Calculated properties

When neutral C_i in cubic Yb4Bi3 (space group No. 220) (periodic cell with 28 atoms) is calculated with DFT-HSE06, the density of states within about 0.4 eV of the Fermi level is 0.596 states/eV per atom.
When As substituting for Si in CaZn2Si2 (space group I4/mmm) (1 in 10) is calculated with DFT-PBEsol, the density of states within about 0.4 eV of the Fermi level is 0.285 states/eV per atom.
When neutral Au_Al in hexagonal V4AuAlC2 (space group No. 187) (periodic cell with 32 atoms) is calculated with r2SCAN+SOC, the density of states within about 0.4 eV of the Fermi level is 0.553 states/eV per atom.
When Cu_Pt (12-fold site) in tetragonal Pt5InGe (space group No. 123) (on 1 of 20 sublattice sites) is calculated with SOGGA, the density of states within about 0.4 eV of the Fermi level is 0.392 states/eV per atom.
When orthorhombic CaZnSn (space group No. 62) is calculated with DFT-PBEsol, the density of states within about 0.4 eV of the Fermi level is 0.267 states/eV per atom.
We ran DFT-HSE06 on neutral C_i in orthorhombic SrZn (space group No. 62) (periodic cell with 32 atoms) and found that its density of states within about 0.4 eV of the Fermi level is 0.648 states/eV per atom.
We ran DFT-r2SCAN on Na_Ta (site 1 of 2) in 4Hc-TaSe2 (space group No. 186) (on 1 of 12 sublattice sites) (remark: doubtful: a label or description may not fit the structure that was computed) and found that its density of states within about 0.4 eV of the Fermi level is 0.547 states/eV per atom.
We ran vdW-DF3-opt1 on Hf_In in tetragonal InBi (space group No. 129) (on 1 of 16 sublattice sites) and found that its density of states within about 0.4 eV of the Fermi level is 0.333 states/eV per atom.
When W_Zr (site 1 of 3) in tetragonal Zr5Ti3N8 (space group No. 123) (10% W doping) is calculated with DFT-HSE06, the density of states within about 0.4 eV of the Fermi level is 0.305 states/eV per atom.
When Hf_Ti in monoclinic Zr2TiGa2 (space group No. 12) (on 1 of 7 sublattice sites) is calculated with optB88-vdW, the density of states within about 0.4 eV of the Fermi level is 0.938 states/eV per atom.
When neutral V_Ti (next to 2 C and 4 N) in tetragonal Ti2NbC2N (space group No. 107) (periodic cell with 30 atoms) is calculated with DFT-HSE06, the density of states within about 0.4 eV of the Fermi level is 0.213 states/eV per atom.
We ran DFT-PBEsol on orthorhombic Zr4Rh4InGa3 (space group No. 44) and found that its density of states within about 0.4 eV of the Fermi level is 0.718 states/eV per atom, its shear modulus (Hill average) is 42.63 GPa, its Young's modulus (Hill average) is 117.1 GPa, its highest zone-centre vibration of the computed cell is 253.3 cm⁻¹, its energy of mixing from ZrRhGa and ZrRhIn in the P-6m2 structure is 7.174 meV/atom and its Poisson's ratio (Hill average) is 0.373.
We ran DFT-HSE06 on neutral V_Pt (site 2 of 4) in tetragonal WPt9In2 (space group No. 123) (periodic cell with 24 atoms) and found that its density of states within about 0.4 eV of the Fermi level is 0.333 states/eV per atom.
We ran DFT-PBEsol on Au_Ir (next to 1 Cr and 11 Ir) in tetragonal CrIr8 (space group No. 139) (on 1 of 24 sublattice sites) and found that its density of states within about 0.4 eV of the Fermi level is 0.844 states/eV per atom.
When cubic Pt3Au (space group No. 221) is calculated with DFT-r2SCAN, the density of states within about 0.4 eV of the Fermi level is 1.033 states/eV per atom.
When Sc_Al (3-fold site) in rhombohedral Ga2Al2N3P (space group No. 160) (on 1 of 8 sublattice sites) is calculated with r2SCAN+SOC, the density of states within about 0.4 eV of the Fermi level is 0.079 states/eV per atom.
We ran rVV10 on LaPt4Zn (space group F-43m) and found that its density of states within about 0.4 eV of the Fermi level is 0.401 states/eV per atom.
We ran DFT (LDA) on orthorhombic Ta4Mo3Ir (space group No. 47) and found that its density of states within about 0.4 eV of the Fermi level is 0.541 states/eV per atom.
When Sn_Al in trigonal Sr3ZrAl2O9 (space group No. 164) (on 1 of 4 sublattice sites) is calculated with DFT-HSE06, the density of states within about 0.4 eV of the Fermi level is 0.381 states/eV per atom.
When triclinic Co2PtCu4 (space group No. 1) is calculated with v2-sregTM, the density of states within about 0.4 eV of the Fermi level is 0.639 states/eV per atom, the spin polarisation near the Fermi level is -51.77 % and the largest spin moment on one atom is 1.755 μB.
When tetragonal Cs2RuCl5Br (space group No. 107) is calculated with DFT-r2SCAN, the density of states within about 0.4 eV of the Fermi level is 0.367 states/eV per atom, the spin polarisation near the Fermi level is -99.78 % and the largest spin moment on one atom is 1.507 μB.
We ran rev-vdW-DF2 on orthorhombic ZrSi2 (space group No. 63) and found that its density of states within about 0.4 eV of the Fermi level is 0.281 states/eV per atom.
We ran r2SCAN+D3(BJ) on neutral V_F (site 3 of 3) in monoclinic PdF5 (space group No. 15) (periodic cell with 36 atoms) and found that its density of states within about 0.4 eV of the Fermi level is 0.801 states/eV per atom.
When Be6Nb8V (space group P4/mbm) (middle pair) is calculated with HISS, the density of states within about 0.4 eV of the Fermi level is 0.743 states/eV per atom.
We ran SCAN+rVV10 on tetragonal Ag11AuAlSn3 (space group No. 123) (remark: doubtful) and found that its density of states within about 0.4 eV of the Fermi level is 0.267 states/eV per atom.
When a neutral Np-on-Al antisite in NpAl2 (space group Fd-3m) (24-atom cell) is calculated with DFT (LDA), the density of states within about 0.4 eV of the Fermi level is 1.826 states/eV per atom, the spin polarisation near the Fermi level is 28.38 %, the net spin moment of the cell is 18.1 μB and the largest spin moment on one atom is 3.429 μB.
We ran PBEsol+SOC on Zr substituting for Hf in Hf2Mo3Si (space group P63/mmc) (25% Zr) and found that its density of states within about 0.4 eV of the Fermi level is 0.719 states/eV per atom.
When Au_Si in CrB-type ZrSi (on 1 of 12 sublattice sites) is calculated with DFT-HSE06, the density of states within about 0.4 eV of the Fermi level is 0.321 states/eV per atom.
When SnSiGe2 (space group P3m1) is calculated with DFT (LDA), the density of states within about 0.4 eV of the Fermi level is 0.149 states/eV per atom.
We ran DFT-r2SCAN on rock-salt CoO (space group No. 225) and found that its density of states within about 0.4 eV of the Fermi level is 1.321 states/eV per atom, its spin polarisation near the Fermi level is -94.02 %, its elastic constant C11 is 406.8 GPa, its elastic constant C12 is 115.0 GPa, its elastic constant C44 is -7.83 GPa and its largest spin moment on one atom is 2.690 μB. Measurements on CoO (Fm-3m) find a C11 of 261.23 GPa (single crystal, 298 K), a C12 of 146.99 GPa (single crystal, 298 K), a C44 of 80 GPa (NaCl structure, single crystal) and an ordered moment of 3.864 μB (for Co, 100 K, neutron powder diffraction).
When GeSiCSn (space group Pmc21) is calculated with optB88-vdW, the density of states within about 0.4 eV of the Fermi level is 0.062 states/eV per atom.
When trigonal Ti6AuAs2 (space group No. 157) is calculated with rev-vdW-DF2, the density of states within about 0.4 eV of the Fermi level is 0.813 states/eV per atom.